MoSSe [P6<sub>3</sub>mc, hexagonal], (0001) in-plane biaxial strain of +1.5% | PBE+D3(BJ) (remark: without LO-TO splitting) | highest phonon wavenumber at q = 0 (without LO–TO splitting) 431 cm^-1 [experiment: MoSSe (Janus 2H-type monolayer, P3m1): highest zone-centre phonon 444 cm⁻¹ (monolayer, 10 K, Raman)]
Ga<sub>2</sub>Th [P6/mmm, hexagonal], (0001) in-plane biaxial strain of +1.5% | r2SCAN (remark: without LO-TO splitting) | highest phonon wavenumber at q = 0 (without LO–TO splitting) 247 cm^-1
lanthanum scandate [P3m1, trigonal] | SevenNet-0 (machine-learned potential) (remark: without LO-TO splitting) | highest phonon wavenumber at q = 0 (without LO–TO splitting) 589 cm^-1
ReMoS<sub>4</sub>, 2D sheet | LDA (remark: without LO-TO splitting) | highest phonon wavenumber at q = 0 (without LO–TO splitting) 417 cm^-1
rock-salt hafnium monocarbide [Fm-3m, cubic] | PET-MAD-S 1.6 (machine-learned potential) (remark: without LO-TO splitting) | highest phonon wavenumber at q = 0 (without LO–TO splitting) 411 cm^-1
AlGaN<sub>2</sub> [P3m1, trigonal], under uniaxial strain of -2.25% in the [0001] direction | PET-OMat-S (machine-learned potential) (remark: without LO-TO splitting) | highest phonon wavenumber at q = 0 (without LO–TO splitting) 709 cm^-1
Fe3Co2Pd5 [C2/m] | EAM (force field) (remark: without LO-TO splitting) | highest phonon wavenumber at q = 0 (without LO–TO splitting) 251 cm^-1
lead(II) selenide, 2D sheet | LDA (remark: without LO-TO splitting) | highest phonon wavenumber at q = 0 (without LO–TO splitting) 209 cm^-1
Sr2HfTiO6 [Fm-3m] | PBEsol (remark: without LO-TO splitting) | highest phonon wavenumber at q = 0 (without LO–TO splitting) 855 cm^-1
InGaSb2 [P3m1], -2% biaxial strain in the (10-10) plane | LDA (remark: without LO-TO splitting) | highest phonon wavenumber at q = 0 (without LO–TO splitting) 218 cm^-1
NaSbTe2 [R-3m], +2.4% uniaxial strain along [0001] | PBEsol (remark: without LO-TO splitting) | highest phonon wavenumber at q = 0 (without LO–TO splitting) 165 cm^-1
galena (lead sulphide) [Fm-3m, cubic], (001) in-plane biaxial strain of -0.75% | PET-OMat-S (machine-learned potential) (remark: without LO-TO splitting) | highest phonon wavenumber at q = 0 (without LO–TO splitting) 59 cm^-1 [experiment: unstrained PbS (Fm-3m): highest zone-centre phonon 65.04 cm⁻¹ (300 K, zone-centre TO phonon)]
rock-salt lanthanum monosulfide [Fm-3m, cubic], (001) in-plane biaxial strain of -1% | PET-OMat-S (machine-learned potential) (remark: without LO-TO splitting) | highest phonon wavenumber at q = 0 (without LO–TO splitting) 264 cm^-1
VHf<sub>4</sub>CN<sub>4</sub> [R3m, rhombohedral] | SevenNet-l3i5 (machine-learned potential) (remark: without LO-TO splitting) | highest phonon wavenumber at q = 0 (without LO–TO splitting) 619 cm^-1
Bi<sub>2</sub>CoMnV<sub>2</sub> [R3m, rhombohedral] | MACE-MPA-0 (machine-learned potential) (remark: without LO-TO splitting) | highest phonon wavenumber at q = 0 (without LO–TO splitting) 234 cm^-1
Pt2P [Fm-3m] | PET-OMat-S (machine-learned potential) (remark: without LO-TO splitting) | highest phonon wavenumber at q = 0 (without LO–TO splitting) 204 cm^-1
B1 scandium mononitride | PBE (remark: without LO-TO splitting) | highest phonon wavenumber at q = 0 (without LO–TO splitting) 283 cm^-1 [experiment: ScN (Fm-3m): highest zone-centre phonon 340.7 cm⁻¹ (film, spectroscopic ellipsometry)]
BiNbLi<sub>2</sub>O<sub>6</sub> [R-3, rhombohedral] | PBEsol (remark: without LO-TO splitting) | highest phonon wavenumber at q = 0 (without LO–TO splitting) 752 cm^-1
Nb<sub>2</sub>ZrPb<sub>3</sub>O<sub>9</sub> [Pmm2, orthorhombic] | SevenNet-l3i5 (machine-learned potential) (remark: without LO-TO splitting) | highest phonon wavenumber at q = 0 (without LO–TO splitting) 573 cm^-1
AlCuSSe [R3m, rhombohedral] | LDA (remark: without LO-TO splitting) | highest phonon wavenumber at q = 0 (without LO–TO splitting) 528 cm^-1
Bi<sub>2</sub>Te<sub>2</sub>Se [R-3m, rhombohedral], -4.5% (0001) biaxial strain, out-of-plane dimension fixed | GFN1-xTB (tight binding) (remark: without LO-TO splitting) | highest phonon wavenumber at q = 0 (without LO–TO splitting) 199 cm^-1 [experiment: unstrained Bi2Te2Se (R-3m): highest zone-centre phonon 157.7 cm⁻¹ (8 K, Raman scattering)]
Hg<sub>6</sub>S<sub>5</sub>Se [P3m1, trigonal] | PET-MAD-S 1.6 (machine-learned potential) (remark: without LO-TO splitting) | highest phonon wavenumber at q = 0 (without LO–TO splitting) 274 cm^-1
palladium dibromide [C2/c, monoclinic], [001], [010] shear strain component = +1.2% | PBE+D3(BJ) (remark: without LO-TO splitting) | highest phonon wavenumber at q = 0 (without LO–TO splitting) 260 cm^-1
AlB2-type lutetium diboride | CHGNet 0.3.0 (machine-learned potential) (remark: without LO-TO splitting) | highest phonon wavenumber at q = 0 (without LO–TO splitting) 459 cm^-1